First-principles data

AgCo4Ni3 [P3m1], -2.25% biaxial strain in the (0001) plane by EAM (force field) -> E_strained − E_unstrained 12.21 meV/atom, mean in-plane stress (negative in compression) -7.764 GPa
tetragonal W2Fe6SiGe3 [I4mm, tetragonal], -2.4% equibiaxial strain in (001) by DFT (r2SCAN) -> lattice strain perpendicular to the (001) planes 2.239 %
Sn2Pb2SeTe3 [I4/mmm] by PET-OMAD-S (machine-learned potential) (remark: without LO-TO splitting) -> maximum zone-center phonon frequency (no LO-TO splitting) 120 cm^-1
tetragonal Nb2MoPt [P4/mmm, tetragonal] by GAM -> formation energy -0.23 eV/atom
monoclinic SrCaN4 [C2, monoclinic], under 6 GPa by DFT (r2SCAN) -> cell length a 6.291 Å, b 3.946 Å, lattice constant c 6.516 Å, density ρ 3.891 g/cc, avg. NN distance rNN 1.604 Å, shortest bond length from N to its first coordination sphere 1.234 Å
tetragonal Sc4ZrCd5 [P4/mmm, tetragonal] by PET-OMAD-S (machine-learned potential) -> lowest Γ-point phonon frequency excluding acoustic modes (imaginary reported as negative) 53.30 cm^-1
trigonal Ge4SiC [P3m1, trigonal], ε_biax = -3% in the (0001) plane, all other strains zero by DFT (PBEsol) -> D(E) averaged from about 0.2 eV below to about 0.2 eV above EF 0.232 states/eV per atom, E_strained − E_unstrained 21.51 meV/atom, mean in-plane stress (negative in compression) -6.065 GPa
orthorhombic USSe [Pnma, orthorhombic], uniaxially strained by +1.5% along [100] by hybrid DFT (HSE06) (remark: doubtful) -> calculated electronic band gap 0.22 eV
YPdSb2 [P4/nmm] by HSE12 -> D(E) averaged from about 0.4 eV below to about 0.4 eV above EF 0.415 states/eV per atom
tetragonal CaMgSn2P4 [I-4, tetragonal] by DFT (r2SCAN) -> electron effective mass m* 0.20 mₑ
monoclinic CeY3Rh4P4 [C2, monoclinic], ε_biax = +2% in the (001) plane, all other strains zero by DFT (r2SCAN) -> calculated electronic band gap 0.00 eV
orthorhombic barium orthogermanate (Ba2GeO4) [Ama2, orthorhombic] by hybrid DFT (HSE06) -> calculated electronic band gap 5.26 eV
HfSi2O6 [C222], at 10 GPa by DFT (r2SCAN) -> longest O–neighbour distance in the first coordination sphere 1.594 Å, ΔV/V0 -9.316 %
orthorhombic TiMo7 [Cmmm, orthorhombic], -2% equibiaxial strain in (100) by DFT (r2SCAN) -> longest Mo–neighbour distance in the first coordination sphere 2.724 Å, lattice strain perpendicular to the (100) planes 1.516 %
trigonal Ga4P2AsSb [P3m1, trigonal] by N12 -> formation energy -0.27 eV/atom
tetragonal In2BiAs [P-4m2, tetragonal], at the lattice parameters of In2BiSb by DFT (r2SCAN) -> elastic stiffness constant C44 23.10 GPa, Poisson's ratio (Hill) 0.210, longitudinal sound speed in the polycrystalline material 2.987 km/s, isotropic aggregate VS 1.809 km/s, Debye temperature from elastic constants 178.8 K
NbCdI4 [C2/m] by r2SCAN+D3(BJ) -> volume per atom 33.7 Å3/atom
Ca6In2O [Fm-3m], +2% biaxial strain in the (110) plane by DFT (PBEsol) -> D(E) averaged from about 0.2 eV below to about 0.2 eV above EF 1.051 states/eV per atom, E_strained − E_unstrained 4.668 meV/atom, mean in-plane stress (negative in compression) 1.502 GPa
rhombohedral Sn3Si3C8 [R3m, rhombohedral] by DFT (PBEsol) -> volume per atom 12.1 Å3/atom
orthorhombic C2HCl5 [Pnma, orthorhombic], under 0.5 GPa by OFR2 -> calculated electronic band gap 4.73 eV
D0a NbPt3, +1% equibiaxial strain in (100) by DFT (LDA) -> calculated electronic band gap 0.00 eV
rhombohedral Cu2Al5 [R-3m, rhombohedral], +0.8% equibiaxial strain in (0001) by DFT (r2SCAN) -> volume per atom 14.6 Å3/atom
CdCN2 [R-3m] by optPBE-vdW -> volume per atom 13.8 Å3/atom; vs lab value: volume 13.10 Å³/atom (diffraction)
monoclinic CoRuP2 [P21/m, monoclinic], uniaxially strained by -0.5% along [010] by PBEsol+DMFT -> largest screened d-shell local moment in the paramagnetic phase 0.070 μB, maximum instantaneous local moment of a d shell 1.426 μB, quasiparticle mass enhancement 1.180